With r²SCAN, we obtain for germanium-site phosphorus (site 1 of 3) in ordered Si$_{0.5}$Ge$_{0.375}$Sn$_{0.125}$ [P3m1, #156] (1-in-12 replacement) a near-Fermi-level density of states (DOS, window half-width ≈ 0.4 eV) of 0.154 states/eV per atom.
In experiments on Fe0.3333Co0.3333Ni0.3333 (alloy, Fm-3m), the saturation moment per atom is 1.7 μB (5 K, SQUID magnetometry). Calculations on FeCoNi [Imm2] with GGA-PBEsol yield a net spin moment of 1.58 Bohr magnetons per atom.
Calculations on the (111) surface of vacancy-ordered double perovskite Cs2SnCl6 [Fm-3m] (18.6 Å film) with GGA-PBE yield a mean nearest-neighbor separation of 2.762 Å, a separation of the film's two opposite outermost atomic planes of 15.29 Å and a minimum interatomic distance of 2.470 Å.
Calculations on a neutral Cu-on-Al antisite (next to 6 Al and 6 Cu) in Al2Cu [C2/m] (36-atom cell, Al-rich) with MACE-MPA-0 (machine-learned potential) yield an energy of formation of -0.02 eV.